| Crystal | Symmetry | System | Theory | Remark | Result | measured |
|---|---|---|---|---|---|---|
| MoZrHfS6 | P312 | - | r2SCAN+D3(BJ) | doubtful: the cells may be in different spin or electronic states, so their differences needn't come from the stated change | lattice constant a 6.053 Å; density 5.029 g/cm³; mean distance to the nearest neighbour 2.466 Å | - |
| AuPTe | Cm | uniaxial [010] strain of +2.4% | PBEsol | - | lattice constant a 7.227 Å; lattice constant b 3.987 Å; lattice constant c 4.552 Å; density 9.003 g/cm³; mean distance to the nearest neighbour 2.498 Å; shortest distance from Au to its first shell of neighbours 2.472 Å | - |
| ordered NbW0.25Mo0.75 | P4/mmm | - | r²SCAN | - | lattice constant a 3.219 Å; lattice constant c 12.91 Å; density 10.47 g/cm³; mean distance to the nearest neighbour 2.788 Å | - |
| C2N2S3 | Pnma | under an applied pressure of 4 GPa | HSE06+D3 | - | lattice constant a 9.708 Å; lattice constant b 12.06 Å; lattice constant c 3.841 Å; density 2.189 g/cm³; mean distance to the nearest neighbour 1.430 Å; shortest distance from S to its first shell of neighbours 1.668 Å | C2N2S3 (Pnma): a = 10.06, b = 12.715, c = 4.24 Å (diffraction, on the paper's own axes) |
| PbSnSeTe | P4/nmm | biaxial ε_∥ = -1.5%, (001) plane | rev-vdW-DF2 | - | lattice constant a 4.360 Å; lattice constant c 12.58 Å; density 7.398 g/cm³; mean distance to the nearest neighbour 3.021 Å; shortest distance from Pb to its first shell of neighbours 3.085 Å; longest distance from Pb to its first shell of neighbours 3.229 Å | - |
| PtIr7 | Fmm2 | uniaxial [001] strain of -1.5% | r²SCAN | - | lattice constant a 5.489 Å; lattice constant b 8.989 Å; lattice constant c 9.332 Å; density 22.23 g/cm³; mean distance to the nearest neighbour 2.700 Å; shortest distance from Pt to its first shell of neighbours 2.705 Å | - |
| C40H24S2 | P-1 | - | rVV10 | - | lattice constant a 7.326 Å; lattice constant b 8.554 Å; lattice constant c 11.68 Å; density 1.417 g/cm³; mean distance to the nearest neighbour 1.183 Å; shortest distance from C to its first shell of neighbours 1.086 Å | a = 7.505, b = 8.63, c = 11.651 Å (single crystal, 200 K, single-crystal X-ray diffraction, on the paper's own axes) |
| In3GaAs4 | Amm2 | +1.5% biaxial strain in the (001) plane | PBEsol | - | lattice constant a 4.299 Å; lattice constant b 10.61 Å; lattice constant c 10.07 Å; density 5.160 g/cm³; mean distance to the nearest neighbour 2.567 Å; shortest distance from As to its first shell of neighbours 2.513 Å | - |
| WSi2 | Pnma | +0.8% biaxial strain in the (001) plane | r²SCAN | - | lattice constant a 6.118 Å; lattice constant b 3.367 Å; lattice constant c 8.328 Å; density 9.292 g/cm³; mean distance to the nearest neighbour 2.506 Å; shortest distance from Si to its first shell of neighbours 2.420 Å | unstrained WSi2 (tetragonal, I4/mmm): density = 9.87 g/cm³ (theoretical density) |
| NaClF6 | R-3 | - | HSE06 | doubtful: two programs disagree under PBEsol | lattice constant a 7.550 Å | - |
| V2WC | Cmcm | uniaxial [100] strain of +3% | r²SCAN | - | lattice constant a 3.115 Å; lattice constant b 8.600 Å; lattice constant c 6.828 Å; density 10.81 g/cm³; mean distance to the nearest neighbour 2.232 Å; shortest distance from V to its first shell of neighbours 2.171 Å | - |
| InGaP2 | P3m1 | - | r²SCAN | - | lattice constant a 4.000 Å; lattice constant c 6.620 Å; density 4.461 g/cm³; mean distance to the nearest neighbour 2.413 Å | - |
| C2N4O4Te3 | C2/c | - | HSE06+D3 | - | lattice constant a 14.35 Å; lattice constant b 9.142 Å; lattice constant c 9.197 Å; density 3.567 g/cm³; mean distance to the nearest neighbour 1.505 Å; β of the conventional cell 125.6 ° | - |
| Ti2WS2Se4 | P3m1 | - | r2SCAN+D3(BJ) | - | lattice constant a 3.355 Å; lattice constant c 19.55 Å; density 5.750 g/cm³; mean distance to the nearest neighbour 2.505 Å; shortest distance from W to its first shell of neighbours 2.451 Å; longest distance from W to its first shell of neighbours 2.452 Å | - |
| Al5Ni2Ta | I4/mmm | under an applied pressure of 6 GPa | r²SCAN | - | lattice constant a 3.891 Å; lattice constant c 13.99 Å; density 6.792 g/cm³; mean distance to the nearest neighbour 2.474 Å; mean distance from the Ni site to its 12 nearest neighbours 2.542 Å | - |
| TeAsI | P2_1/m | biaxial ε_∥ = -1.2%, (100) plane | HSE06+D3 | - | lattice constant a 7.130 Å; lattice constant b 3.983 Å; lattice constant c 6.961 Å; density 5.539 g/cm³; mean distance to the nearest neighbour 2.800 Å; shortest distance from As to its first shell of neighbours 2.684 Å | - |
| Mo3WS4Se2Te2 | P3m1 | - | r2SCAN+D3(BJ) | - | lattice constant a 3.284 Å; lattice constant c 51.92 Å; density 6.937 g/cm³; mean distance to the nearest neighbour 2.502 Å | - |
| Hf3CdHg2Ga6 | C2/m | - | r²SCAN | - | lattice constant a 10.02 Å; lattice constant b 6.001 Å; lattice constant c 7.204 Å; density 11.26 g/cm³; mean distance to the nearest neighbour 2.906 Å; β of the conventional cell 93.24 ° | - |
| CuPd5Mn2 | I4/mmm | - | r²SCAN | - | lattice constant a 5.547 Å; lattice constant c 7.543 Å; density 10.09 g/cm³; mean distance to the nearest neighbour 2.721 Å | - |
| Tl3K2RbI6 | C2/m | - | HSE06 | - | lattice constant a 8.809 Å; lattice constant b 15.24 Å; lattice constant c 8.810 Å; density 4.581 g/cm³; mean distance to the nearest neighbour 3.550 Å; β of the conventional cell 109.5 ° | - |
| Sr3Sc2O6 | I4/mmm | - | r²SCAN | - | lattice constant a 4.067 Å; lattice constant c 20.11 Å; density 4.479 g/cm³; mean distance to the nearest neighbour 2.143 Å; shortest distance from Sc to its first shell of neighbours 1.960 Å; longest distance from Sc to its first shell of neighbours 2.069 Å | - |
| RhMnZr2 | P4/mmm | ordered, space group P4/mmm, 67% unlike pairs | r²SCAN | - | lattice constant a 3.212 Å; lattice constant c 6.542 Å; density 8.374 g/cm³; mean distance to the nearest neighbour 2.799 Å | - |
| SnMgP2O8 | C2/m | biaxial ε_∥ = +0.5%, (010) plane | r²SCAN | - | lattice constant a 7.948 Å; lattice constant b 5.249 Å; lattice constant c 6.572 Å; density 4.034 g/cm³; mean distance to the nearest neighbour 1.604 Å; shortest distance from Mg to its first shell of neighbours 1.960 Å | - |
| Ti3STe5 | P3m1 | biaxial ε_∥ = +1%, (0001) plane | r2SCAN+D3(BJ) | - | lattice constant a 3.736 Å; lattice constant c 19.49 Å; density 5.734 g/cm³; mean distance to the nearest neighbour 2.693 Å; shortest distance from Te to its first shell of neighbours 2.755 Å; longest distance from Te to its first shell of neighbours 2.815 Å | - |
| HgPbTe2 | C2/m | - | r²SCAN | - | lattice constant a 7.658 Å; lattice constant b 13.58 Å; lattice constant c 7.673 Å; density 8.700 g/cm³; mean distance to the nearest neighbour 3.045 Å; β of the conventional cell 107.9 ° | - |
| Ru2Co3Si10 | R-3m | at 10 GPa | r²SCAN | - | lattice constant a 3.701 Å; lattice constant c 48.62 Å; density 5.701 g/cm³; mean distance to the nearest neighbour 2.290 Å; shortest distance from Co to its first shell of neighbours 2.212 Å; longest distance from Co to its first shell of neighbours 2.282 Å | - |
| InMg2SbO6 | R3 | - | HSE06 | - | lattice constant a 5.242 Å; lattice constant c 14.10 Å; density 5.661 g/cm³; mean distance to the nearest neighbour 2.012 Å; shortest distance from In to its first shell of neighbours 2.101 Å; longest distance from In to its first shell of neighbours 2.262 Å | InMg2SbO6 (rhombohedral Mg3TeO6 type, R-3): density = 5.43 g/cm³ (X-ray density) |
| CdCu2GeS2Te2 | Ama2 | biaxial ε_∥ = +1.6%, (100) plane | r²SCAN | - | lattice constant a 7.932 Å; lattice constant b 8.448 Å; lattice constant c 11.70 Å; density 5.349 g/cm³; mean distance to the nearest neighbour 2.439 Å; shortest distance from Ge to its first shell of neighbours 2.339 Å | - |
| Sn2TiS3Se3 | R3 | uniaxial [11-20] strain of +1% | HSE06+D3 | - | lattice constant a 6.371 Å; lattice constant c 18.46 Å; density 4.717 g/cm³; mean distance to the nearest neighbour 2.517 Å; shortest distance from Se to its first shell of neighbours 2.635 Å; longest distance from Se to its first shell of neighbours 2.679 Å | - |
| Au8Fe3 | C2/m | ISPIN = 1 | r²SCAN | - | lattice constant a 8.796 Å; lattice constant b 4.061 Å; lattice constant c 10.11 Å; density 16.68 g/cm³; mean distance to the nearest neighbour 2.630 Å | - |
| Zn2Pb2S3Te | Amm2 | - | HSE06 | - | lattice constant a 4.121 Å; lattice constant b 9.188 Å; lattice constant c 11.85 Å; density 5.690 g/cm³; mean distance to the nearest neighbour 2.552 Å; shortest distance from Pb to its first shell of neighbours 2.820 Å | - |
| BiN2F5 | Immm | +3% biaxial strain in the (100) plane | HSE06+D3 | - | lattice constant a 4.266 Å; lattice constant b 7.861 Å; lattice constant c 9.295 Å; density 3.537 g/cm³; mean distance to the nearest neighbour 1.766 Å; shortest distance from Bi to its first shell of neighbours 1.958 Å | - |